Compound & Symmetry & System & Functional & Remark & Result & observed \\
\hline
Hf6Co4Cu5Au & Amm2 & -2.4% uniaxial strain along [001], other dimensions held & CHGNet 0.3.0 (machine-learned potential) & - & elastic strain energy 4.659 meV/atom; stress along the uniaxial loading direction (positive for tension) -4.031 GPa & - \\
Cd$_{6}$S$_{2}$Se$_{3}$Te & Pm & - & Stillinger-Weber (force field) & without LO-TO splitting & ω$_{max}$(Γ) 360 cm⁻¹ & - \\
Ni$_2$Mn$_3$Y & P6/mmm, No. 191 & - & DFT-PBEsol & not the ground state & V/N 13.2 Å³/atom & - \\
LaScGeN2O2 & P3m1 & - & DFT-r2SCAN & - & density 4.749 g/cm3; mean nearest-neighbor separation 1.963 angstrom; unit cell dimension a 3.765 angstrom; unit-cell parameter c 9.016 angstrom; average of the 7 shortest interatomic distances from the Sc site 2.325 angstrom & - \\
SrTa2O6 & P-31m & - & DFT-HSE06 & doubtful & harmonic mean of the directional hole effective masses 4.707 m_e & - \\
Hg2Mg3S4Se & I-4m2 & - & MGGAC & - & theoretical energy gap 2.43 eV & - \\
1T-vanadium ditelluride & - & ferromagnetic order & LDA (VWN) & - & total magnetic moment per atom 0.04 μB per atom & - \\
VMo$_{2}$ & P2$_{1}$/m & - & DFT-PBEsol & doubtful: two programs disagree under PBEsol & n(589 nm) 3.960; Im(ñ) at 589 nm 4.172; Im(ñ) at 193 nm 3.007 & - \\
U2Fe3Sn & P63/mmc & - & PBEsol+SOC & doubtful & total magnetic moment per atom 0.36 μB per atom & - \\
HfRhGe & Pnma & - & DFT-PBEsol & - & B$_{0}$ 191 GPa & - \\
Zr$_{2}$CdN & Cmcm & in the unit cell of Zr$_{2}$ZnN & MACE-MPA-0 (machine-learned potential) & - & G$_{Hill}$ 91.57 GPa; E$_{VRH}$ 241.0 GPa; ν (Hill average) 0.316; isotropic aggregate V$_{P}$ 6.460 km/s; transverse sound velocity v$_{t}$ of the polycrystalline aggregate 3.350 km/s; θ$_{D}$^el 445.7 K & - \\
Co$_{3}$Zn$_{2}$B$_{2}$ & Cmmm & - & DFT-HSE06 & doubtful: the cell isn't fully relaxed & V/N 10.3 Å³/atom & - \\
Sr$_{2}$Rh$_{3}$Pt & R$\bar{3}$m & under 2.5 GPa pressure & DFT-HSE06 & - & average DOS within approximately ±0.2 eV of the Fermi level 0.402 states/eV per atom & - \\
Sn$_{2}$PbS$_{3}$ & I4/mmm & in the unit cell of Sn$_{2}$HgS$_{3}$ & r2SCAN+rVV10 & - & B$_{0}$ 84 GPa & - \\
HgZn$_{3}$SeTe$_{3}$ & Amm2 & - & PET-OMat-S (machine-learned potential) & - & formation enthalpy -0.40 eV atom⁻¹ & - \\
VRu$_{3}$ & Pm$\bar{3}$m & - & optB88-vdW & - & average DOS within approximately ±0.2 eV of the Fermi level 1.224 states/eV per atom; mean magnitude of the group velocity on the Fermi surface 4.315 10⁵ m/s; G$_{Hill}$ 132.9 GPa; E$_{VRH}$ 343.9 GPa; stiffness matrix element C11 393.2 GPa; stiffness matrix element C12 220.9 GPa & - \\
YSF & P63/mmc & - & DFT-HSE06 & - & V/N 19.7 Å³/atom & volume = 19.88 Å³/atom (diffraction) \\
K$_{4}$Au$_{2}$PBi & Amm2 & ε_[100] = +1%, uniaxial & DFT-HSE06 & - & V/N 33.0 Å³/atom & - \\
zirconium disulfide (ZrS$_{2}$) & P6$_{3}$mc & under biaxial strain of -0.5% in the (0001) plane & MACE-MPA-0+D3(BJ) (machine-learned potential) & - & V/N 22.2 Å³/atom & - \\
FeCo$_{3}$Pt & P2$_{1}$/m & - & r2SCAN+rVV10 & - & total magnetic moment per atom 1.79 μB per atom & - \\
Ba$_{2}$TlNbO$_{6}$ & R$\bar{3}$ & ε_[0001] = -0.8%, uniaxial & MACE-MPA-0 (machine-learned potential) & - & V/N 15.6 Å³/atom & - \\
MnNi$_{6}$Zn & P4/mmm & - & SevenNet-l3i5 (machine-learned potential) & without LO-TO splitting & ω$_{max}$(Γ) 257 cm⁻¹ & - \\
Ti$_{5}$Al$_{2}$C$_{3}$ MAX phase & - & uniaxial strain ∥ [11$\bar{2}$0]: +2%, transverse dimensions constant & DFT-r2SCAN & - & mean nearest-neighbor separation 2.258 angstrom; shortest C–neighbor distance in the first coordination shell 2.069 angstrom; longest C–neighbour distance in the first coordination sphere 2.214 angstrom & - \\
Zn$_{2}$Cd$_{2}$S$_{3}$Se & Pmm2 & - & MACE-MPA-0 (machine-learned potential) & - & G$_{Hill}$ 21.29 GPa; E$_{VRH}$ 56.59 GPa; ν (Hill average) 0.329; isotropic aggregate V$_{P}$ 4.263 km/s; transverse sound velocity v$_{t}$ of the polycrystalline aggregate 2.150 km/s; θ$_{D}$^el 249.1 K & - \\
Mo4AlGeC2 & P-6m2 & - & DFT-PBEsol & - & B$_{0}$ 213 GPa & - \\
Zr3PdNi3Bi4 & Pm & - & PBEsol+DMFT & - & maximum long-time d-shell magnetic moment in the paramagnetic phase 0.063 μB; largest instantaneous d-shell moment m$_{inst}$ 0.978 μB; quasi-particle mass in units of the bare band mass 1.132 & - \\
LiMn$_{3}$O$_{6}$ & C2/m & - & DFT-r2SCAN & - & V/N 10.6 Å³/atom & - \\
PdPtNi$_{6}$ & P$\bar{6}$m2 & ferromagnetic order & DFT-PBEsol & - & unit cell dimension a 5.084 angstrom; unit-cell parameter c 4.144 angstrom; density 11.70 g/cm3; mean nearest-neighbor separation 2.491 angstrom & - \\
FeRh$_{2}$Se$_{4}$ & P$\bar{1}$ & - & DFT-HSE06 & doubtful: the cell isn't fully relaxed & formation enthalpy -0.64 eV atom⁻¹ & - \\
SnSi3C2Ge2 & Cm & at 3 GPa & DFT-r2SCAN & - & longest Ge–neighbour distance in the first coordination sphere 2.732 angstrom; volume change -2.813 % & - \\
β-cesium tin bromide & - & under biaxial strain of -1.5% in the (001) plane & M06-2X & - & theoretical energy gap 3.45 eV & - \\
Cd$_{2}$SnGeAs$_{4}$ & Fmm2 & - & DFT-r2SCAN & - & unit cell dimension a 8.357 angstrom; length of lattice vector b 8.359 angstrom; unit-cell parameter c 12.30 angstrom; density 5.534 g/cm3; mean nearest-neighbor separation 2.532 angstrom & - \\